First-principles data

## CrVO4-type indium(III) phosphate
hybrid DFT (HSE06) results
computed smallest direct band-gap energy E_g,dir: 4.83 eV

## CuAu-type In0.5Ga0.5As
B3LYP results
formation energy from the elements: -0.4 eV/atom

## BeAg2GeSe4 (No. 82)
AMSET (on HSE06's bands) results
electron mobility (μ_e) in the PD: 380.6 cm²/(V s)
μ_h (photodiode): 57.9 cm²/(V s)

## MoBi6O12 (No. 148)
phonons at Γ and the response to a field (r²SCAN) results
zero-frequency dielectric constant ε(0) given to AMSET: 77.4
effective polar optical phonon energy: 53 meV

## Na2Ca2C3O9 (No. 38)
hybrid DFT (HSE06) results
computed bandgap energy: 6.7 eV
experiment: optical gap 6.05 eV (powder, UV cutoff edge in diffuse reflectance)

## BiLaTe (No. 62), (102) surface
r²SCAN+rVV10 results
remark: perhaps lowered by a distortion
γ_surf: 0.7 J m-2

## BaRe2O8·H2O (No. 2)
r²SCANh, of the electrons alone, at long wavelengths results
birefringence: 0.030
index of refraction (n): 1.656

## As3Se2 (No. 166), (01-15) surface
r²SCAN+rVV10 results
remark: perhaps lowered by a distortion
γ_surf: 0.2 J m-2

## ZrSeS (No. 156), temperature: 300
Boltzmann equation in PET-MAD, on a structure that the potential relaxed and DFT didn't results
average phonon thermal conductivity at 300 K from Boltzmann transport with an ML potential: 7.25 W m-1 K-1
lattice thermal conductivity (LTC) along the highest-LTC direction, MLFF-based BTE, 300 K: 10.44 W m-1 K-1
lowest directional lattice thermal conductivity at 300 K from the Boltzmann transport equation with a machine-learning interatomic potential: 0.89 W m-1 K-1
highest-to-lowest directional ratio of lattice thermal conductivity κ_l at 300 K obtained by solving the BTE with a machine learning potential (MLP): 11.70
isotopically pure mean κ_L at 300 K (MLIP, BTE): 7.37 W m-1 K-1
average phonon linewidth-to-frequency ratio at 300 K from the Boltzmann transport equation with a machine-learned interatomic potential: 3.32 %

## MgCu2GeTe4 (No. 121)
r²SCAN with independent particles and HSE06's gap, at long wavelengths results
long-wavelength birefringence in the independent-particle approximation: 0.223
static refractive index in the independent-particle approximation: 3.27

## GaFeMnO4 (No. 74)
r²SCAN+U results
E_hull (compound itself excluded from the hull): 47 meV per atom

## AuLaO3 (No. 57), (010) surface
DFT (r2SCAN) results
γ_surf: 0.9 J m-2

## Co3Cr (No. 187)
OFR2 results
cell volume per atom: 10 Å³/atom

## Ni4Cu3BiO12 (No. 204)
DFT (r2SCAN) results
cell volume per atom: 9 Å³/atom

## ZnCa2N2 (No. 139)
an optimally tuned hybrid (PBE-based, with a spin-orbit correction) results
computed lowest direct band gap minus fundamental band gap from the optimally tuned hybrid: 0.31 eV

## Bi2La3Se (No. 71)
DFT (r2SCAN) results
formation energy from the elements: -1.6 eV/atom

## ZrMoMn (Imma)
DFT (r2SCAN) results
shear modulus G: 65 GPa
modulus of elasticity: 171 GPa

## chalcopyrite lithium indium selenide
HSE06+D3 results
magnetic moment per atom: 0.0 μB/atom

## GaNaS2 (No. 122)
hybrid DFT (HSE06) results
formation energy from the elements: -1.1 eV/atom

## Sr2CaRh (Cmcm)
r²SCAN+rVV10 results
computed bandgap energy: 0.0 eV

## Nb3YO9 (No. 11)
DFT (r2SCAN) results
formation energy from the elements: -3.1 eV/atom

## ordered In1.5Ga0.5O3 (No. 148), (21-34) surface
DFT (r2SCAN) results
γ_surf: 1.3 J m-2

## Dy3GaO6 (Cmc21)
hybrid DFT (HSE06) results
electronic contribution to the dielectric constant: 3.69
min. optical phonon freq. (Γ point): 75 1/cm
top of the phonon spectrum at Γ with the LO–TO correction applied: 692 1/cm

## Sr3TaAs3O (Pnma)
DFT (r2SCAN) results
BTE-calculated LTC along the a axis at 300 K using r2SCAN: 4.07 W m-1 K-1
lattice contribution to the thermal conductivity along b at 300 K (Boltzmann transport, r2SCAN meta-GGA): 3.47 W m-1 K-1
lattice thermal conductivity κ_L in the c direction at 300 K from the phonon BTE with the r2SCAN functional: 1.88 W m-1 K-1
phonon mean free path at 50% cumulative lattice thermal conductivity at 300 K (BTE, r2SCAN): 32.5 nm
lattice contribution to the thermal conductivity at 300 K (directional average, single isotope per element, r2SCAN + BTE): 3.17 W m-1 K-1
four-phonon scattering fraction for heat-carrying modes at 300 K from the Boltzmann transport equation with r2SCAN: 6.7 %